Q: What does DFT-PBEsol give for orthorhombic ZnBeSeTe [Pmm2, No. 25]?
A: The lowest optical phonon at the zone centre (negative if imaginary) is 81.19 cm⁻¹, the mean lattice thermal conductivity at 300 K is 19.55 W/(m K) and the mean lattice thermal conductivity at 300 K with a single isotope of each element is 21.17 W/(m K).

Q: What does SCAN give for tetragonal AuNiPt8 [P4/m, No. 83] (remark: doubtful)?
A: The magnetic moment is 0.21 μB/atom.

Q: What does DFT (r2SCAN) give for rhombohedral Cd2YSbO6 [R3, No. 146]?
A: The lowest optical phonon at the zone centre (negative if imaginary) is 89.41 cm⁻¹, the mean electronic relative permittivity is 4.175, the long-wavelength refractive index (mean over directions) is 2.043 and the birefringence (extraordinary less ordinary index) is -0.054.

Q: What does HISS give for rhombohedral VS2 (vanadium(IV) sulfide) [R3m, No. 160]?
A: The largest spin moment on one atom is 1.119 μB.

Task: estimate the SCAN result for AuBiOSe [P4/nmm] (remark: doubtful: the gap is so narrow that the bands may be inverted).
Answer: electron effective mass 0.20 m_e

Task: estimate the optB88-vdW+U result for rhombohedral indium zinc sulfide (under biaxial strain of +0.5% in the (0001) plane).
Answer: computed band gap 0.32 eV
Experiment gives unstrained ZnIn2S4 (R3m) a band gap of 2.99 eV (single crystal, 91 K, optical absorption).

Task: estimate the DFT (r2SCAN) result for Zr3VN2 [Amm2].
Answer: density of states within about 0.2 eV of the Fermi level 0.521 states/eV per atom, Drude plasma energy (mean over directions) 3.179 eV and resistivity times mean free path, ρλ (mean over directions) 17.46 10⁻¹⁶ Ω m²

Q: What does DFT (r2SCAN) give for orthorhombic Au3PtRu2V2 [Fmmm, No. 69] (remark: doubtful: two programs disagree under PBEsol)?
A: The mean distance to the nearest neighbour is 2.722 Å.

Task: estimate the DFT-PBEsol result for tetragonal Sc4Gd [I4/mmm, No. 139] (remark: not the ground state).
Answer: formation energy 0.05 eV/atom

Q: What does hybrid DFT (HSE06) give for tetragonal CuRh3 [P4/mmm, No. 123] (in the Ag3Cu lattice)?
A: The computed band gap is 0.00 eV.

Task: estimate the DFT (r2SCAN) result for rhombohedral Al5In2P3As4 [R3m, No. 160] (-3% [0001] uniaxial strain).
Answer: computed band gap 1.57 eV

Task: estimate the DFT-PBEsol result for tetragonal NiYP2 [I-4m2, No. 119] (remark: without LO-TO splitting).
Answer: highest zone-center phonon 390 cm-1

Task: estimate the hybrid DFT (HSE06) result for cubic LiZnP (lithium zinc phosphide) [F-43m, No. 216] (under biaxial strain of -2% in the (111) plane).
Answer: computed smallest direct gap 2.600 eV

Q: What does PET-OMat-S (machine-learned potential) give for tetragonal Ir2YCa [P4/mmm, No. 123]?
A: The shear modulus (Hill average) is 38.88 GPa, the Young's modulus (Hill average) is 102.8 GPa, the elastic constant C11 is 132.0 GPa, the elastic constant C12 is 87.17 GPa, the elastic constant C13 is 73.46 GPa and the elastic constant C33 is 134.8 GPa.

Q: What does DFT-PBEsol give for orthorhombic ZnCdMg2O4 [Amm2, No. 38]?
A: The volume is 12.8 Å³/atom.

Task: estimate the DFT (r2SCAN) result for rhombohedral BiAl2KO6 [R3, No. 146] (at 8 GPa).
Answer: volume 10.5 Å³/atom

Task: estimate the MS1 result for tetragonal AlIn2NAs2 [I-4m2, No. 119] (+1% (001) biaxial strain, out-of-plane dimension fixed).
Answer: energy relative to the unstrained cell 2.059 meV/atom and mean in-plane stress, positive in tension 1.728 GPa

Task: estimate the DFT (LDA) result for trigonal BiCdBaH [P3m1, No. 156].
Answer: electron effective mass 0.07 m_e

Task: estimate the AM05 result for tetragonal CuZn4Si [P4/mmm, No. 123].
Answer: formation energy 0.10 eV/atom

Q: What does DFT-PBEsol give for trigonal Al3NiRu2 [P-3m1, No. 164] (under biaxial strain of +3% in the (0001) plane)?
A: The lowest optical phonon at the zone centre (negative if imaginary) is 164.9 cm⁻¹.

Task: estimate the r²SCAN+D3(BJ) result for irarsite (IrAsS) [P213, No. 198].
Answer: volume 16.1 Å³/atom

Q: What does DFT (r2SCAN) give for trigonal In3PAsSb [P3m1, No. 156] (remark: without LO-TO splitting)?
A: The highest zone-center phonon is 305 cm-1.

Task: estimate the DFT-PBEsol result for cubic HgCa3F8 [Pm-3m, No. 221].
Answer: longitudinal speed of sound in a polycrystal 5.335 km/s, transverse speed of sound in a polycrystal 2.680 km/s and elastic Debye temperature 375.0 K

Q: What does hybrid DFT (HSE06) give for monoclinic ZrCu2Te3 [C2/m, No. 12]?
A: The computed smallest direct gap is 0.676 eV.

Q: What does optB86b-vdW give for Ti6Hf2NbIn3 [Cmmm] (remark: doubtful: it includes the strain energy of another functional's geometry)?
A: The formation energy is -0.10 eV/atom.

Task: estimate the hybrid DFT (HSE06) result for monoclinic Mo2NbTi [Pm, No. 6].
Answer: density of states within about 0.2 eV of the Fermi level 0.806 states/eV per atom and mean Fermi velocity 4.600 10⁵ m/s

Task: estimate the DFT-PBEsol result for rhombohedral WMoTa2C3 [R3m, No. 160].
Answer: bulk modulus 313 GPa

Q: What does hybrid DFT (HSE06) give for Ca4SeSF4 [Cmmm]?
A: The volume is 17.2 Å³/atom.

Task: estimate the PET-OMAD-S (machine-learned potential) result for rhombohedral Ga5In3P2As6 [R3m, No. 160] (applied [1-100]–[0001] shear of +1.2%).
Answer: lowest optical phonon at the zone centre (negative if imaginary) 24.41 cm⁻¹

Q: What does hybrid DFT (HSE06) give for MgZrNi2 [Fm-3m]?
A: The density of states within about 0.2 eV of the Fermi level is 0.533 states/eV per atom and the mean Fermi velocity is 6.238 10⁵ m/s.

Q: What does DFT-PBEsol give for Ba2CuSe3 [Immm]?
A: The elastic Debye temperature is 218.7 K.

Task: estimate the DFT-PBEsol result for Cs2Mg2PAs [P4mm] (remark: doubtful).
Answer: mean electronic relative permittivity 7.109, mean lattice thermal conductivity at 300 K 2.115 W/(m K), lattice thermal conductivity across the c axis at 300 K 2.779 W/(m K), lattice thermal conductivity along the c axis at 300 K 0.787 W/(m K), mean lattice thermal conductivity at 300 K with a single isotope of each element 2.134 W/(m K) and long-wavelength refractive index (mean over directions) 2.666